Computed values

Compound & Symmetry & Functional & Calculated band gap [eV] & experiment \\
\hline
TlCuMg$_{24}$Cd$_{6}$S$_{32}$ & No. 215 & r²SCANh & 1.31 & - \\
InAl$_{3}$BN$_{5}$ & No. 4 & HSE06 & 4.46 & - \\
Pb2Ti4O9F2 & C2/m & r²SCAN & 2.73 & band gap 3.0 eV (powder, UV-visible diffuse reflectance) \\
CdAl2SiN4 & Pmn21 & HSE06 & 3.76 & - \\